HISS gives La2RuPd in Amm2 a theoretical band gap of 0.00 eV. MVS gives Ti2MoNi in Fm-3m, #225 (fixed Ti2MoAl cell) a D(E) averaged from about 0.2 eV below to about 0.2 eV above EF of 0.557 states/eV per atom, an average Fermi velocity of 3.212 10⁵ m/s and a largest atomic spin magnetic moment of 0.002 μ_B. r²SCAN predicts that Ga2B2N2SbAs in Cm, #8 has an E_form of -0.11 eV atom⁻¹. PBEsol gives ZnTe in P6422 a theoretical band gap of 0.46 eV. In the lab, ZnTe (F-43m) shows a band gap of 2.3 eV (bulk). PET-OMat-S (machine-learned potential) gives NaRhSe2 in R3m, #160 a bulk modulus B of 58 GPa. PBEsol gives SrIrAl4Si2 in P4/mmm, #123 (fixed CaIrAl4Si2 cell) a phonon-limited in-plane resistivity ρab at 300 K of 22.94 μΩ·cm, a ρph(300 K) along c of 39.58 μΩ·cm, an electron-phonon mass enhancement parameter λ of 0.239 and an electronic MFP λe (T = 300 K) of 13.76 nm. HSE06+D3(BJ) gives Cu2SbNS8 in C2 an E_form of 0.22 eV atom⁻¹. PBEsol gives Sr3VPO8 in R3m, #160 an elastic stiffness constant C13 of 62.84 GPa, an elastic stiffness constant C33 of 203.8 GPa, an elastic stiffness constant C44 of 35.82 GPa, a Voigt-Reuss-Hill Poisson ratio ν_VRH of 0.316, a polycrystalline longitudinal sound velocity of 5.597 km s⁻¹ and a polycrystalline transverse sound velocity of 2.903 km s⁻¹. LDA predicts that Ta2NbSe6H3 in Cm, #8 has a harmonic mean of the directional hole effective masses of 0.987 mₑ. PBEsol predicts that AlB2P2As in I-4m2 has a polycrystalline transverse sound velocity of 5.082 km s⁻¹ and a ΘD (elastic) of 678.5 K. r²SCAN gives Zr3GeO8 in Pmmm, #47 a one-third of the trace of the high-frequency dielectric tensor of 4.694 and a directionally averaged long-wavelength refractive index of 2.167. SevenNet-l3i5 (machine-learned potential) gives Be3MgSeTe3 in R3m, #160 an elastic stiffness constant C44 of 11.81 GPa, a Voigt-Reuss-Hill Poisson ratio ν_VRH of 0.328, a polycrystalline longitudinal sound velocity of 3.805 km s⁻¹, a polycrystalline transverse sound velocity of 1.926 km s⁻¹ and a ΘD (elastic) of 223.1 K. r²SCAN predicts that Ba2ScSbO6 in Fm-3m has a theoretical band gap of 4.19 eV. In experiments on it, the band gap is 4.2 eV (powder, diffuse reflectance). rigid-ion Morse (force field) predicts that Ca2Ti2SnSiO10 in C2 (+1.5% biaxial strain in the (010) plane) has a V/N of 12.9 Å^3/atom. r²SCAN predicts that Rb2K3AgO2Te in Pmm2, #25 ((100)-plane biaxial strain: +1%) has a softest optical mode frequency at q = 0 (negative if unstable) of 51.33 cm^-1, a one-third of the trace of the high-frequency dielectric tensor of 3.203 and a directionally averaged long-wavelength refractive index of 1.790. r²SCAN gives SbSO in I4/mmm (+2% uniaxial strain along [110], other dimensions held) a softest optical mode frequency at q = 0 (negative if unstable) of -133.1 cm^-1. PBEsol predicts that P2O3 in Fdd2, #43 has a volumetric mass density of 2.025 g/cm³, a mean nearest-neighbor separation of 1.646 Å, a cell parameter along the b axis of 16.59 Å and an average distance from the P site to its 3 nearest neighbors of 1.650 Å. In the lab, P2O3 (P21/m) shows a density of 2.135 g/cm³ (294 K, dilatometry). HSE06 gives NbW3 in P4/mmm, #123 a bulk modulus B of 290 GPa. r2SCAN+D3(BJ)+SOC predicts that HfTi2S5Se in P3m1, #156 has an E_form of -1.63 eV atom⁻¹. AM05 gives CsNa2P in Pmmn, #59 a polycrystalline transverse sound velocity of 1.712 km s⁻¹ and a ΘD (elastic) of 179.0 K. MACE-MPA-0 (machine-learned potential) gives Si7C in Amm2, #38 (shear strain of +2.25% between the [100] and [001] directions) a softest optical mode frequency at q = 0 (negative if unstable) of 104.0 cm^-1. r2SCAN+SOC gives Cs4TlCl5 in I4, #79 (-1.2% uniaxial strain parallel to [100]) a strain energy of 0.351 meV atom⁻¹ and a σ (uniaxial, tension positive) of -0.226 GPa. r²SCAN predicts that Zr2MoN in Immm, #71 has an E_form of -0.72 eV atom⁻¹. PET-OMat-S (machine-learned potential) gives Ag3Co in I4/mmm, #139 (remark: not the ground state; without LO-TO splitting) a top zone-centre optical mode of 185 cm^-1. HSE06 gives Lu2PtO2 in I4/mmm, #139 (fixed La2PtO2 cell) a D(E) averaged from about 0.2 eV below to about 0.2 eV above EF of 0.070 states/eV per atom. HSE06 gives Al5PSb4 in R3m (remark: doubtful: it includes the strain energy of another functional's geometry) an E_form of -0.32 eV atom⁻¹. rMS-RPBEl gives ordered W3Ge0.5Si0.5 in Pm-3, #200 an E_form of 0.04 eV atom⁻¹. LAK gives In4Al3As2Sb5 in R3m, #160 (remark: doubtful: so small a gap may close between the k-points) a theoretical band gap of 0.05 eV. PBEsol predicts that Mg2BN2Cl in C2/c, #15 has an electron effective mass of 0.39 mₑ. PBEsol gives MnGa in P213 (at 15 GPa) a D(E) averaged from about 0.2 eV below to about 0.2 eV above EF of 0.797 states/eV per atom, a spin polarization near the Fermi level of -14.21 % and a largest atomic spin magnetic moment of 1.650 μ_B. rVV10 predicts that NbZrTa2Si2 in I4mm, #107 has a V/N of 17.9 Å^3/atom. SevenNet-l3i5 (machine-learned potential) gives Ti4WRu3 in P4/mmm, #123 (remark: without LO-TO splitting) a top zone-centre optical mode of 307 cm^-1.